HoIr2 (space group Fd-3m) by SCAN => ΔE_f -0.98 eV per atom
Mg3(BO3)2 (space group Pnnm) by r2SCAN+D3 => high-frequency dielectric constant 2.75
NaInO2 (space group R-3m) by revPBE => cell volume per atom 13.3 Å³/atom
half-Heusler MnPtSn (space group F-43m) by rVV10 => site-resolved spin magnetic moment of Mn 3.69 Bohr magnetons [measured: ordered moment = 3.52 μB (cubic half-Heusler, for Mn, 2 K, powder neutron diffraction)]
LiI (space group Fm-3m), on the r2SCAN+rVV10 structure by DFT-HSE06 (remark: on the structure from r²SCAN+rVV10, of the electrons alone, at long wavelengths) => n 1.98, linear birefringence 0.000 [measured: refractive index = 1.955 (at 589 nm, 298 K)]
GdScO3 (space group Pnma) by DFT-PBEsol => calculated E_gap 3.46 eV
K2Mg(CO3)2 (potassium magnesium carbonate) (space group R-3m) by DFT (LDA) => cell volume per atom 11.2 Å³/atom
BaTi5O11 (space group P21/c) by HSE06+D3 => calculated minimum vertical gap between the valence and conduction bands 4.35 eV
cubic vanadium mononitride by OFR2 => shear modulus (isotropic average) 166 GPa, tensile modulus (isotropic) 429 GPa, polycrystalline Poisson's ratio ν 0.289, elastic stiffness coefficient c11 657 GPa, elastic stiffness coefficient c12 180 GPa, elastic stiffness coefficient c13 180 GPa [measured: shear modulus = 142 GPa (NaCl type), Young's modulus = 357 GPa (NaCl type); VN (Fm-3m): Poisson's ratio = 0.256 (film, VRH average of measured elastic constants), C11 = 533 GPa (film, line-focus acoustic microscopy); VN (cubic, Fm-3m): C12 = 121 GPa (epitaxial single-crystal film on MgO(001), 1.2 um thick, SAW velocity directional variation)]
magnetoplumbite (lead hexaferrite) by r2SCAN+U => calculated E_gap 1.88 eV [measured: band gap = 2.3 eV (n-type electrode)]
Tl2BiP2S7 (space group C2/c) by DFT-r2SCAN => lattice constant a 23.330 Å, length of lattice vector b 6.755 Å, cell length c 18.832 Å, β 120.55 deg
Ba3NiTa2O9 (barium nickel tantalate) (space group P-3m1) by DFT-HSE06 => ΔE_f -2.93 eV per atom
YVO4 (yttrium orthovanadate) (space group I41/amd) by PBEsol, harmonic, on the crystal relaxed again in that (remark: without LO-TO splitting) => ω_max(Γ) 900 1/cm [measured: highest zone-centre phonon = 891 cm⁻¹ (powder, FT-Raman)]
yellow indium(I) chloride by revPBE (remark: it relaxed far from the starting structure) => ΔE_f -0.84 eV per atom [measured: formation enthalpy = -186.2 kJ/mol (298.15 K)]
EuB6 (europium hexaboride) (space group Pm-3m) by HSEsol => calculated E_gap 0.00 eV
C15 LuRh2 (space group Fd-3m) by optB86b-vdW => total magnetic moment per atom 0.00 Bohr magnetons per atom
bixbyite-type thulium sesquisulfide by PBE+D3 => cell volume per atom 23.9 Å³/atom [measured: volume = 24.35 Å³/atom (diffraction)]
otavite (cadmium carbonate) (space group R-3c) by DFT-HSE06 => lattice constant a 4.938 Å, cell length c 16.524 Å [measured: a = 4.92, c = 16.298 Å (calcite type (otavite), 299 K, X-ray diffraction)]
β-FeB (space group Pnma) by DFT (LDA) => site-resolved spin magnetic moment of Fe 1.05 Bohr magnetons [measured: ordered moment = 1.1 μB (for Fe, 4 K, magnetisation)]
rutile-type iridium dioxide by DFT-HSE06 => total magnetic moment per atom 0.32 Bohr magnetons per atom
h-lutetium manganite (space group P63cm) by LAK => lattice constant a 6.091 Å, cell length c 11.490 Å [measured: a = 6.042, c = 11.37 Å (hexagonal, LuMnO3 type, 298 K, cooled from 1100 °C, X-ray diffraction)]
Mn2SiO4 (space group Pnma) by r2SCANh => ΔE_f -2.52 eV per atom [measured: formation enthalpy = -413.5 kcal/mol (tephroite, 298 K)]
chalcopyrite copper gallium disulfide by r2SCANh => calculated E_gap 2.03 eV [measured: band gap = 2.33 eV]
Ti2AlC MAX phase (space group P63/mmc) by rVV10 => cell volume per atom 14.1 Å³/atom